Simulation summary

Calculations on orthorhombic NdGaO3 (neodymium gallate) (space group #62) with rVV10 yield a formation energy of -2.80 eV per atom. With r2SCAN-L, we obtain for rhombohedral TiF3 (space group R-3c) a formation energy of -3.48 eV per atom. Experimentally, it has a formation enthalpy of -1435 kJ/mol (298 K). Calculations on zinc blende gallium phosphide with RPBE yield a formation energy of -0.43 eV per atom. As measured, it has a formation enthalpy of -100.2 kJ/mol, or -0.5193 eV/atom (zincblende, 298 K). Calculations on calcite-type iron carbonate with BLYP yield a formation energy of -1.22 eV per atom. Experimentally, it has a formation enthalpy of -740.6 kJ/mol, or -1.535 eV/atom (298 K). With DFT (PBEsol), we obtain for Tl2Cd2(SO4)3 (space group P213) a formation energy of -1.39 eV per atom. With DFT-LDA, we obtain for trigonal RbAg2SbS4 (space group #154) a formation energy of -0.39 eV per atom. Calculations on orthorhombic Mg10Si3O14(OH)4 (space group #34) with vdW-DF3-opt2 yield a formation energy of -2.66 eV per atom. Measurements on Mg10Si3O14(OH)4 (superhydrous B, Pnnm) find a formation enthalpy of -9328 kJ/mol (298 K, drop-solution calorimetry). With RPA, we obtain for antifluorite potassium sulfide (on the r2SCAN+rVV10 structure) a formation energy of -1.27 eV per atom. As measured, it has a formation enthalpy of -380.6 kJ/mol (powder, 298.15 K, National Bureau of Standards selected value from evaluated thermochemical measurements). With PET-OMATPES (a learned potential that was trained on r2SCAN), at its own relaxed structure and not DFT's, we obtain for scheelite-type SrMoO4 (space group I41/a) a formation energy of -2.76 eV per atom. As measured, it has a formation enthalpy of -371.3 kcal/mol (298 K). With DFT (PBE), we obtain for cubic Tl3VS4 (thallium vanadium sulfide) (space group #217) a formation energy of -0.63 eV per atom. With HSE06 hybrid DFT, we obtain for cubic ceria a formation energy of -3.47 eV per atom. When it is measured, the formation enthalpy is -1088.7 kJ/mol (cerianite, 298.15 K). With PBE+D3, we obtain for cubic Laves phase YFe2 a formation energy of -0.10 eV per atom. Calculations on BeSO4 (space group I-4) with PBE+D3 yield a formation energy of -1.83 eV per atom. Experiment gives it a formation enthalpy of -286 kcal/mol, or -2.067 eV/atom (298 K). Calculations on Na2ZnGe2Se6 (space group I4/mcm) with rev-vdW-DF2 yield a formation energy of -0.60 eV per atom. Calculations on gaspéite (nickel carbonate) with BLYP yield a formation energy of -1.14 eV per atom. In the lab, NiCO3 (R-3c) shows a formation enthalpy of -694.5 kJ/mol, or -1.44 eV/atom (298.15 K). Calculations on monoclinic Ca2Ta2O7 (calcium pyrotantalate) (space group #5) with r2SCAN+rVV10, corrected for spin-orbit coupling yield a formation energy of -3.36 eV per atom. Calculations on half-Heusler LiCdP (space group F-43m) with DFT-LDA yield a formation energy of -0.50 eV per atom. With PET-MAD (a learned potential that was trained on r2SCAN), at its own relaxed structure and not DFT's, we obtain for B2 PdAl a formation energy of -0.90 eV per atom. Experiment gives PdAl (phase not stated) a formation enthalpy of -39 kcal/mol (298 K). With SCAN, we obtain for pyrochlore lanthanum hafnate a formation energy of -3.86 eV per atom. Calculations on monoclinic Pb7O4(BO3)Br3 (space group #15) with r2SCANh yield a formation energy of -1.46 eV per atom. Calculations on CsCl-type LuPd (space group #221) with r2SCAN+D4 yield a formation energy of -0.93 eV per atom. With RPBE, we obtain for CaPtO3 (space group Cmcm) a formation energy of -1.40 eV per atom. With revPBE, we obtain for spinel cadmium chromium selenide (space group #227) a formation energy of -0.55 eV per atom. Calculations on monoclinic molybdenum dioxide (space group #14) with PBE+U yield a formation energy of -2.06 eV per atom. When it is measured, the formation enthalpy is -587.3 kJ/mol (monoclinic, 298 K).